K3Tl(TeO3)2 in P-3 | HSE06 | volume 21 Å^3/atom
CdSiP2 in I-42d | HSE06 | volume 21 Å^3/atom
KMn5(SeO3)6 in C2/c | r2SCAN+U | volume 15 Å^3/atom
Sr3Al2O6 in P2_1/c | r2SCAN+rVV10 | volume 16 Å^3/atom
InGeSe in R-3m | r2SCAN | volume 28 Å^3/atom
Tl2ZrBr6 in R-3 | r2SCAN+rVV10 | volume 32 Å^3/atom
B-type Dy2O3 | r2SCAN | volume 14 Å^3/atom [observed: Dy2O3 (Ia-3): volume 15.01 Å³/atom (diffraction)]
Ge2SiAs3 in C2/m | optB86b-vdW | volume 23 Å^3/atom